DFT results

| formula | symmetry | case | experiment | method | V/N [Å^3/atom] |
|---|---|---|---|---|---|
| HgAl2Te4 | I-4 | - | - | rev-vdW-DF2 | 32.5 |
| VBr₃ | P1̄, No. 2 | - | - | r2SCAN+U+rVV10 | 27.5 |
| 1T-TiSe2 | P-3m1 | - | volume = 21.60 Å³/atom (diffraction) | r2SCAN+D4 | 22.3 |
| Ni₂KTe₂ | I4/mmm, No. 139 | - | - | r2SCAN+rVV10 | 23.4 |
| Ta₂Hf₃ | R3̄m, No. 166 | - | - | r2SCAN | 20.3 |
| ZnSiTe₃ | C2/m, No. 12 | - | - | r2SCAN+rVV10 | 32.6 |
| NiCu₂O₃ | P1̄, No. 2 | - | - | r2SCAN | 9.6 |
| KAuS2 | Pbam | no spin | - | r2SCAN | 25.3 |